Simulation summary

Formula, Space group, Case, Theory, Remark, Calculated smallest direct gap [eV], measured
Co1 P2, "P21/c, No. 14", "(010) surface plane, 11.1 Å film", r²SCAN0, "doubtful: the step to a band edge, which was taken from another method's bands, may not hold here", 1.502, "bulk Co1 P2 (P21/c): band gap = 0.34 eV (powder, temperature dependence of resistivity)"
rhombohedral perovskite BiAlO3, -, "(11-20) surface plane, 5.4 Å film", PBE+D3(BJ), -, 2.446, -
In1 Sb1, -, "(110) surface plane, 4.6 Å film", r²SCAN+rVV10, -, 1.578, "bulk In1 Sb1 (ZnS type, F-43m): band gap = 0.17 eV (298 K)"
O2 Si1, "I41/amd, No. 141", "(100) surface plane, 3.5 Å film", GLLB-SC, -, 9.346, "bulk O2 Si1 (P42/mnm): optical gap = 8.75 eV (single crystal, 290 K, optical absorption threshold)"
Mg1 Se1 Sr1 Te1, "R3m, No. 160", "(11-20) surface plane, 4.3 Å film", AM05, -, 2.422, -
Bi1 Ge2 Sb1 Te5, "Cm, No. 8", "(010) surface plane, 12.1 Å film", HSE06@PBE, -, 1.018, -
S1 Se5 Sn3, "R3, No. 146", "2D slab, 2 layers", PBE+D3(BJ), -, 0.871, "bulk S1 Se5 Sn3 (alloy, P-3m1): optical gap = 1.41 eV (300 K, piezoreflectance)"
Si2N2O, Cmc21, "(110) surface, 9.4 Å film", HSE06@PBE, -, 5.283, -
Bi2 Ge1 Te4, "R-3m, No. 166", "2D slab, 2 layers", PBE, -, 0.640, bulk Bi2 Ge1 Te4 (R-3m): band gap = 0.18 eV
B1 MgSe, -, "(001) surface plane, 10.9 Å film", LDA, -, 2.287, "bulk MgSe (zinc blende, F-43m): band gap = 4.05 eV (300 K)"
Mg1 O6 Sr2 W1, "I4/m, No. 87", -, HSE06@PBE, -, 4.836, "optical gap = 3.6 eV (onset of absorption, approximate)"
3R-MoS2, "R3m, No. 160", "2D slab, 2 layers", PBE+D3(BJ), -, 1.684, -